Computed values

At the GFN1-xTB (tight binding) level, a neutral W interstitial in NbWMo2S8 (Pmm2) (24-atom cell) shows a density of states within about 0.4 eV of the Fermi energy of 0.312 states/eV per atom.
At the GGA-PBE level, rock-salt MnO(1 1 0) (Fm-3m) (film thickness 4.7 Å) (remark: not the ground state) shows a vacuum work function of 3.4 eV.
According to WC, the (100) surface of γ-TiCu (P4/nmm) (9.2 Å film) has a DOS at the Fermi level of 0.775 states/eV per atom.
At the GGA-PBE level, a film, in (11-20) orientation, of Ti (approx. thickness 7 Å, Ta instead of the outermost Ti) shows a vacuum work function of 3.9 eV.
According to SevenNet-l3i5 (machine-learned potential), a neutral tin-on-germanium antisite in SnGeO₄ (Pnc2) (vs. pure elements, 24 atoms/cell) has a formation enthalpy of -0.1 eV.
At the r²SCAN level, a neutral aluminum vacancy defect (site 1 of 3) in Ga₃Al₃PSb₅ (P3m1) (vs. pure elements, 36 atoms/cell) (remark: doubtful: it includes the strain energy of another functional's geometry) shows a formation enthalpy of 3.4 eV.
According to SevenNet-0 (machine-learned potential), CsKSe(1 1 0) (F-43m) (film thickness 14.2 Å) has a surface energy per unit area of 0.1 J m⁻².
At the r²SCAN level, a titanium-on-niobium substitution in NbPt₂Si₃ (Pmc2₁) (substitution level 1/4) shows a lattice constant a of 3.557 Å, a lattice parameter b of 9.360 Å, a c-axis length of 5.500 Å, a mean dopant-site bond length (CN = 10) of 2.713 Å and a relative change in volume per atom of -0.344 %.
At the LDA level, PbSnSe2 (Pmm2) shows a lattice constant a of 4.222 Å, a lattice parameter b of 5.980 Å, a c-axis length of 4.227 Å, a mass density of 7.528 g/cc, an average nearest-neighbor distance ⟨d_NN⟩ of 2.949 Å and an average distance from Se to its 6 nearest neighbors of 2.989 Å.
According to SCAN, the (001) surface of InGaAlN3 (P21) (14.6 Å film) has an E_vac − E_VBM of 6.3 eV.
According to RPBE, ZrTiSi₄(1 1 0) (F222) (film thickness 8.6 Å) has a density of states within about 0.2 eV of the Fermi energy of 0.618 states/eV per atom.
At the r²SCAN level, rock-salt MgSe shows a Voigt-Reuss-Hill Poisson ratio ν_VRH of 0.216, a longitudinal wave velocity of the polycrystalline aggregate of 5.558 km/s, a shear sound speed (polycrystalline) of 3.344 km/s and a Debye temperature from elastic constants of 403.0 K.
According to MACE-MPA-0 (machine-learned potential), the (100) surface of MnVO4 (Pmn21) (7.2 Å film) has a surface energy per unit area of 0.7 J m⁻².
According to rev-vdW-DF2, a nanosheet of BN (Fmm2) (4 ML) has an E_vac − E_VBM of 5.9 eV.
At the GGA-PBE level, a film, in (10-10) orientation, of NiZnSn₂ (slab thickness of about 7 Å) shows a calculated E_g of 0.0 eV.
According to LDA, a neutral nitrogen vacancy defect (4-fold site) in GaB₂N₂As (Cm) (supercell of 36 atoms) (remark: doubtful) has a total spin moment per cell of 0.250 μB and a largest local magnetic moment (spin contribution) of 0.046 μB.
According to GGA-PBEsol, Mg₆As₂BiSb (Fmm2) has an E_form of -0.4 eV/atom.
At the LDA level, a neutral gallium vacancy defect in a sheet of GaS (supercell of 36 atoms) shows a largest local magnetic moment (spin contribution) of 0.265 μB.
At the RPBE level, rutile IrO₂ (remark: doubtful: it includes the strain energy of another functional's geometry) shows an E_form of -0.6 eV/atom. When it is measured, the formation enthalpy is -243 kJ/mol, or -0.838 eV/atom (298 K, Barin thermochemical tables).
According to GGA-PBEsol, TiHfCN(11-20) (R-3m) (film thickness 4.7 Å) has a vacuum work function of 3.6 eV.
According to PBE+D3(BJ), a nanosheet of BiSb₃Te₆ (Cm) (1L) has an E_vac − E_VBM of 5.0 eV.
At the LDA level, FePtGa₂(1 1 0) (P4/mmm) (film thickness 8.4 Å) (remark: doubtful) shows a density of states within about 0.2 eV of the Fermi energy of 0.853 states/eV per atom.
According to r²SCAN, a neutral zirconium-on-hafnium antisite in HfZrO₄ (Pc) (vs. pure elements, 24 atoms/cell) (remark: doubtful: it includes the strain energy of another functional's geometry) has a formation enthalpy of 0.4 eV.
According to r2SCAN0, a neutral aluminum vacancy defect in Rh2O3(II)-type Al₂O₃ (supercell of 40 atoms) has a calculated max. energy gap near E_F of 5.409 eV, a calculated highest occupied to lowest unoccupied eigenvalue gap of 1.026 eV, a total spin moment per cell of 3 μB and a largest local magnetic moment (spin contribution) of 0.677 μB. Experiment gives undoped Al2O3 (α, R-3c) a band gap of 8.8 eV (direct).